{"compound": "hexagonal La2O3", "space_group": "P-3m1", "method": "PBE+D3(BJ)", "remark": "without LO-TO splitting", "ω_max(Γ) [cm-1]": 436, "observed": "highest zone-centre phonon 408 cm⁻¹ (single crystal, Raman spectroscopy)"}
{"compound": "Li2BaTa2O7", "space_group": "I4/mmm", "system": "on the lattice of Li2SrTa2O7", "method": "DFT (PBEsol)", "remark": "without LO-TO splitting", "ω_max(Γ) [cm-1]": 782}
{"compound": "zinc-blende BP", "space_group": "F-43m", "system": "-1.5% uniaxial strain along [111], other dimensions held", "method": "DFT (PBEsol)", "remark": "without LO-TO splitting", "ω_max(Γ) [cm-1]": 834, "observed": "unstrained BP (zinc blende, F-43m): highest zone-centre phonon 794 cm⁻¹ (300 K, Raman scattering)"}
{"compound": "Ag3In3Sn2 intermetallic", "space_group": "Pmm2, No. 25", "method": "PET-OMAD-S (machine-learned potential)", "remark": "without LO-TO splitting", "ω_max(Γ) [cm-1]": 150}
{"compound": "Lu3Pt2PdBi3", "space_group": "Imm2", "method": "PET-OMat-S (machine-learned potential)", "remark": "without LO-TO splitting", "ω_max(Γ) [cm-1]": 142}
{"compound": "Cs2ClI", "space_group": "R-3m, No. 166", "method": "DFT-LDA", "remark": "without LO-TO splitting", "ω_max(Γ) [cm-1]": 115}
{"compound": "PaIr3", "space_group": "Pm-3m", "method": "r2SCAN meta-GGA", "remark": "without LO-TO splitting", "ω_max(Γ) [cm-1]": 166}
{"compound": "ScIn3O6", "space_group": "P-3m1", "method": "SevenNet-0+D3(BJ) (machine-learned potential)", "remark": "without LO-TO splitting", "ω_max(Γ) [cm-1]": 602}
{"compound": "C15 Al2Sr", "method": "RPBE", "remark": "without LO-TO splitting", "ω_max(Γ) [cm-1]": 280}
{"compound": "Mg2Zn3O5 (magnesium zinc oxide)", "space_group": "R3m, No. 160", "method": "SevenNet-0 (machine-learned potential)", "remark": "without LO-TO splitting", "ω_max(Γ) [cm-1]": 613}
{"compound": "WS3", "space_group": "Pm-3m", "system": "-2.4% biaxial strain in the (111) plane", "method": "DFT (PBEsol)", "remark": "without LO-TO splitting", "ω_max(Γ) [cm-1]": 420}
{"compound": "MgZnSe2 (magnesium zinc selenide)", "space_group": "P3m1, No. 156", "method": "DFT (PBEsol)", "remark": "without LO-TO splitting", "ω_max(Γ) [cm-1]": 292}
{"compound": "Ga2AlN3 (gallium aluminum nitride)", "space_group": "P3m1, No. 156", "method": "MACE-MPA-0+D3(BJ) (machine-learned potential)", "remark": "without LO-TO splitting", "ω_max(Γ) [cm-1]": 758}
{"compound": "zinc blende gallium arsenide", "space_group": "F-43m, No. 216", "system": "(001)-plane biaxial strain: -2.4%, cell clamped out of plane", "method": "PW91", "remark": "without LO-TO splitting", "ω_max(Γ) [cm-1]": 273, "observed": "unstrained GaAs (F-43m): highest zone-centre phonon 268.2 cm⁻¹ (far-infrared ellipsometry)"}
{"compound": "AlGa2NAs2", "space_group": "Imm2, No. 44", "method": "MACE-MPA-0 (machine-learned potential)", "remark": "without LO-TO splitting", "ω_max(Γ) [cm-1]": 409}
{"compound": "GaInPAs", "space_group": "R3m, No. 160", "method": "PET-OMat-S (machine-learned potential)", "remark": "without LO-TO splitting", "ω_max(Γ) [cm-1]": 304}
{"compound": "zinc-blende InAs", "space_group": "F-43m", "system": "+1% biaxial strain in the (110) plane", "method": "DFT (PBE)", "remark": "without LO-TO splitting", "ω_max(Γ) [cm-1]": 198, "observed": "unstrained InAs (F-43m): highest zone-centre phonon 217 cm⁻¹ (at room temperature, by Raman scattering)"}
{"compound": "copper scandium oxide", "space_group": "R-3m, No. 166", "system": "in the CuInO2 lattice", "method": "optB88-vdW", "remark": "without LO-TO splitting", "ω_max(Γ) [cm-1]": 592}
{"compound": "RhPt", "space_group": "R-3m", "system": "+1.2% shear strain between [1-100] and [11-20]", "method": "DFT (PBEsol)", "remark": "without LO-TO splitting", "ω_max(Γ) [cm-1]": 232}
{"compound": "HfWO4 (hafnium tungsten oxide)", "space_group": "P4/mmm, No. 123", "method": "MACE-MPA-0 (machine-learned potential)", "remark": "without LO-TO splitting", "ω_max(Γ) [cm-1]": 600}
{"compound": "InSn intermetallic", "space_group": "P63/mmc, No. 194", "system": "(11-20)-plane biaxial strain: +1%, cell clamped out of plane", "method": "DFT (PBEsol)", "remark": "without LO-TO splitting", "ω_max(Γ) [cm-1]": 122}
{"compound": "Sn2GeSiO8", "space_group": "Cmmm, No. 65", "system": "under uniaxial strain of +2.4% in the [001] direction", "method": "DFT (PBEsol)", "remark": "without LO-TO splitting", "ω_max(Γ) [cm-1]": 796}
{"compound": "B2AsSb", "space_group": "P-4m2, No. 115", "method": "r2SCAN meta-GGA", "remark": "without LO-TO splitting", "ω_max(Γ) [cm-1]": 680}
{"compound": "ZrTiN2 (zirconium titanium nitride)", "space_group": "P4/mmm, No. 123", "system": "biaxially strained by -0.8% in the (001) plane", "method": "PET-OMAD-S (machine-learned potential)", "remark": "without LO-TO splitting", "ω_max(Γ) [cm-1]": 601}